Task: estimate the MACE-MPA-0 (a learned potential that was trained on PBE), at its own relaxed structure and not DFT's result for orthorhombic TmAu3 (space group #59).
Answer: E_f -0.73 eV per atom

Task: estimate the HSE06+D3 result for monoclinic K3CdB5O10 (space group #14).
Answer: calculated direct gap Eg^dir 5.82 eV

Experiment gives ScB2 (P6/mmm) a = 3.146, c = 3.517 Å (AlB2 type).
Q: What does revPBE give for AlB2-type scandium diboride (space group #191)?
A: The lattice constant a is 3.157 Å and the cell parameter along the c axis is 3.545 Å.

When GaSb (F-43m) is measured, the C44 is 43.2 GPa (cubic).
Task: estimate the r²SCAN result for gallium(III) antimonide.
Answer: stiffness matrix element C33 86.4 GPa, stiffness matrix element C44 43.7 GPa and stiffness matrix element C66 43.7 GPa

When MnCO3 (R-3c) is measured, the bulk modulus is 114 GPa (rhodochrosite, 300 K).
Q: What does LAK give for calcite-type manganous carbonate?
A: The incompressibility is 113 GPa.

In experiments on MnB4 (P21/c), a = 5.896, b = 5.367, c = 5.503 Å (monoclinic, P2_1/c setting, powder XRD, on the paper's own axes).
Task: estimate the vdW-DF-cx result for monoclinic manganese tetraboride (space group #14).
Answer: lattice constant a 5.420 Å, lattice parameter b 5.352 Å, cell parameter along the c axis 5.455 Å and ∠(a, c) 114.76 deg

Task: estimate the LDA result for tetragonal ScAg2 (space group #139).
Answer: E_f -0.37 eV per atom

Q: What does r2SCAN0 give for cubic beryllium telluride (space group #216)?
A: The average volume per atom is 22.4 Å³ per atom.

Task: estimate the PBE0 result for RuSe2 (space group Pa-3) (on the r2SCAN structure).
Answer: calculated direct gap Eg^dir 2.08 eV

In experiments on AgIO3 (Pca21), the band gap is 3.4 eV (approximate value).
Q: What does HSE06 give for orthorhombic silver(I) iodate (space group #29) (lattice parameters and atomic positions from r2SCAN+rVV10)?
A: The calculated VBM–CBM gap is 3.82 eV.

Measurements on Li2EuGeS4 (I-42m) find a = 6.545, c = 7.696 Å (tetragonal, 173 K).
Task: estimate the rev-vdW-DF2 result for tetragonal Li2EuGeS4 (space group #121).
Answer: lattice constant a 6.524 Å and cell parameter along the c axis 7.589 Å

Measurements on AgSbO3 (Fd-3m) find a volume of 13.44 Å³/atom (298 K, diffraction).
Q: What does r2SCANh give for defect pyrochlore silver metaantimonate?
A: The average volume per atom is 13.5 Å³ per atom.

Task: estimate the PBE result for monoclinic PrCOB (space group #8).
Answer: E_f -2.96 eV per atom

When Cs2W3O9(TeO3) (P63) is measured, a = 7.328, c = 12.408 Å (296 K, diffraction).
Q: What does r2SCAN0 give for Cs2W3O9(TeO3) (space group P63)?
A: The lattice constant a is 7.290 Å and the cell parameter along the c axis is 12.524 Å.

Task: estimate the PBEsol result for orthorhombic EuCdGeS4 (space group #40).
Answer: average volume per atom 22.8 Å³ per atom

When GaAsO4 (P3121) is measured, the C11 is 59.32 GPa (single crystal, Brillouin spectroscopy) and the C12 is 21.1 GPa (single crystal, Brillouin spectroscopy).
Task: estimate the r2SCAN+rVV10 result for alpha-quartz-type gallium(III) arsenate (space group #152).
Answer: orientation-averaged shear modulus G 22.5 GPa, polycrystalline Young's modulus E 56.9 GPa, isotropic Poisson ratio ν 0.265, stiffness matrix element C11 57.0 GPa, stiffness matrix element C12 25.3 GPa and stiffness matrix element C13 26.0 GPa

Task: estimate the rev-vdW-DF2 result for triclinic La4Cu6MnS10 (space group #2).
Answer: lattice constant a 6.528 Å, lattice parameter b 7.300 Å, cell parameter along the c axis 8.801 Å, unit-cell parameter α 83.36 deg, ∠(a, c) 74.33 deg and unit cell angle ∠(a, b) 89.86 deg

Experimentally, NbIr (P4/mmm) has a volume of 15.66 Å³/atom (diffraction).
Q: What does HSE06+D3 give for L10 NbIr?
A: The average volume per atom is 15.1 Å³ per atom.

Q: What does r2SCAN+D3 give for hexagonal BaV6O11 (space group #194)?
A: The net magnetic moment μ is 0.56 μB per atom.

Q: What does PBE+U give for cubic double perovskite barium zinc tungstate?
A: The E_f is -2.61 eV per atom.

Measurements on PtSb2 (Pa-3) find a C44 of 59 GPa (pyrite, single crystal, 298 K, ultrasonic pulse-echo).
Q: What does revPBE+D3 give for pyrite-type PtSb2 (space group Pa-3)?
A: The stiffness matrix element C33 is 244 GPa, the stiffness matrix element C44 is 51.3 GPa and the stiffness matrix element C66 is 51.3 GPa.

Q: What does HSE06 give for ZrSnS3 (space group Pnma)?
A: The highest phonon frequency as q → 0 including the nonanalytic term is 342 cm-1.

In the lab, Re2O7 (P212121) shows a volume of 14.38 Å³/atom (diffraction).
Task: estimate the RPBE result for orthorhombic dirhenium heptoxide (space group #19) (remark: it relaxed far from the starting structure).
Answer: average volume per atom 19.9 Å³ per atom

In the lab, LaTe (Fm-3m) shows a = 6.409 Å (diffraction).
Q: What does LDA give for B1 lanthanum monotelluride?
A: The lattice constant a is 6.344 Å.